First-principles data

PBEsol run on cubic ordered Sn0.5Si0.5O2 (#216), lattice parameters set to TiSiO4 values (remark: without LO-TO splitting) finished: highest optical phonon frequency at Γ = 1220 cm⁻¹
HSE06 run on monoclinic cadmium tin copper selenide CdSnCu2Se4 (#5) finished: calculated Eg = 0.0 eV [observed: CdSnCu2Se4 (I-42m): band gap = 0.96 eV]
PBEsol run on orthorhombic magnesium zinc tin oxide MgZnSnO4 (#74), under 1.5 GPa pressure finished: largest Zn–ligand distance in the first coordination shell = 2.168 Å, relative volume change = -0.995 %
LAK run on orthorhombic SnPd finished: electronic density of states near the Fermi level (within about 0.2 eV) = 0.218 states/eV per atom
PBEsol run on trigonal scandium aluminum oxide ScAl3O6 (#164), ε_biax = -2% in the (0001) plane finished: strain along the (0001) plane normal = 1.453 %
PBE run on cubic strontium iron osmium oxide Sr2FeOsO6 (#225), ε_biax = -1.5% in the (111) plane finished: a = 7.897 Å, ρ = 6.981 g/cm³, avg. NN distance rNN = 2.113 Å, smallest first-neighbour distance of strontium = 2.765 Å, largest Sr–ligand distance in the first coordination shell = 2.826 Å
vdW-DF-C09 run on triclinic AgLuAs4O12 (#2) finished: CBM effective mass = 0.41 m0
PBEsol run on trigonal chromium titanium hafnium nitride CrTiHfN3 (#156), ε_biax = +2% in the (0001) plane finished: magnetic moment = 0.3 μB/atom
PBEsol run on cubic ordered Ga0.25Al0.75N (#215), ε_biax = -1% in the (001) plane finished: wavenumber of the lowest-lying optical phonon at the Brillouin zone centre (negative if imaginary) = 243.2 cm⁻¹, average high-frequency dielectric constant = 4.883
HSEsol run on tetragonal BiHfBaNaO6 (#129) (remark: doubtful: it includes the strain energy of another functional's geometry) finished: configurational energy (F-43m ordering taken as zero) = -3.892 meV atom⁻¹
PBEsol run on orthorhombic ordered Hf0.75Zr0.25O2 (#25), under 2 GPa pressure finished: wavenumber of the lowest-lying optical phonon at the Brillouin zone centre (negative if imaginary) = 82.32 cm⁻¹
PET-OMat-S (machine-learned potential) run on monoclinic ordered W0.125Mo0.875 (#10), [001]–[010] shear strain: +1.2% finished: E(ε) − E(0) = 0.773 meV atom⁻¹, τ = 1.290 GPa
PBEsol run on orthorhombic HfGeW2O10 (#25), ε_biax = -3% in the (001) plane finished: mean in-plane normal stress in the tension-positive convention = -13.26 GPa
PBEsol run on cubic ordered Hf0.25Ti0.75N (#221) finished: formation energy = -1.9 eV/atom
HSE06@PBE run on MoSSe, 2D sheet, in-plane εxx = εyy = +2% finished: calculated Eg = 1.7 eV
PBEsol run on rhombohedral MgSb2TiS6 (#146) finished: ρ = 3.913 g/cm³, avg. NN distance rNN = 2.476 Å, a = 6.604 Å, unit-cell parameter c = 17.12 Å, average of the 6 shortest interatomic distances from the Sb site = 2.708 Å